Computed values

[DFT-r2SCAN] Ce2CuGa3 in P3m1, trigonal: cell volume per atom = 22 Å3/atom
[DFT-r2SCAN] rock-salt yttrium monosulfide in Fm-3m, cubic: cell volume per atom = 21 Å3/atom; vs observed: volume = 20.65 Å³/atom (diffraction)
[r2SCAN+U] Ho3Fe5O12 in Ia-3d: cell volume per atom = 12 Å3/atom
[DFT-r2SCAN] Ba4Bi2O in I4mm, tetragonal: cell volume per atom = 38 Å3/atom